Calculated properties

Calculations on monoclinic Hf₄S₅Te₃ in Pm (+3% uniaxial deformation along [010], cell otherwise fixed) with PBE+D3(BJ) yield a computed electronic band gap of 0.00 eV.
When unstrained NiSi (Pnma) is measured, the band gap is 0 eV (a metal, no gap). With LDA, we obtain for orthorhombic nickel monosilicide in Pmmn ([100] axis strained uniaxially by -1.5%) a computed electronic band gap of 0.00 eV.
Calculations on monoclinic Fe₂SSe in P2₁/m with revPBE yield a computed electronic band gap of 0.00 eV.
Calculations on rhombohedral NaLa₂FeO₆ in R-3 (biaxially strained by +2% in the (11-20) plane) with HSE06 yield a computed electronic band gap of 2.34 eV.
As measured, WMoS2Se2 (alloy, P63/mmc) has an optical gap of 1.74 eV (nanostructure, UV-Vis absorbance). With LDA, we obtain for trigonal WMoS₂Se₂ in P3m1 (biaxially strained by +3% in the (0001) plane) a computed electronic band gap of 0.34 eV.
With r2SCAN, we obtain for tetragonal CePdGa₆ in P4/mmm (biaxially strained by -2% in the (100) plane) a computed electronic band gap of 0.00 eV.
Calculations on trigonal CaCdZnS₃ in P3m1 (biaxially strained by +1% in the (0001) plane) with vdW-DF-C09 yield a computed electronic band gap of 1.61 eV.
Calculations on monoclinic Cs₄PdNiAs₄ in C2/m with PBE yield a computed electronic band gap of 0.51 eV.
With WC, we obtain for trigonal InGa₃Al₂N₆ in P3m1 (biaxially strained by +2.4% in the (0001) plane) a computed electronic band gap of 0.98 eV.
When BN (F-43m) is measured, the band gap is 6.4 eV (zincblende, 300 K, indirect). With GW (G0W0@PBE), we obtain for c-boron nitride a computed electronic band gap of 6.03 eV.
Calculations on defect chalcopyrite cadmium gallium telluride ([001] axis strained uniaxially by +1.5%) with HSE06@PBE yield a computed electronic band gap of 1.63 eV.
With PBE0@PBE, we obtain for monoclinic HfMoO₅ in Pm (+3% uniaxial deformation along [100], cell otherwise fixed) a computed electronic band gap of 3.24 eV.
With LDA, we obtain for monoclinic ZrPt₃Si₃Ge in Pm (12 GPa) a computed electronic band gap of 0.00 eV.
With WC, we obtain for an isolated sheet of MoSTe a computed electronic band gap of 1.12 eV.
Calculations on Cs2MnNiI6 in P-3m1 (-3.6% uniaxial strain along [1-100]) with B3LYP yield a computed electronic band gap of 2.50 eV.
Calculations on rhombohedral GaAlSb₂ in R3m with HSE06@PBE yield a computed electronic band gap of 0.63 eV.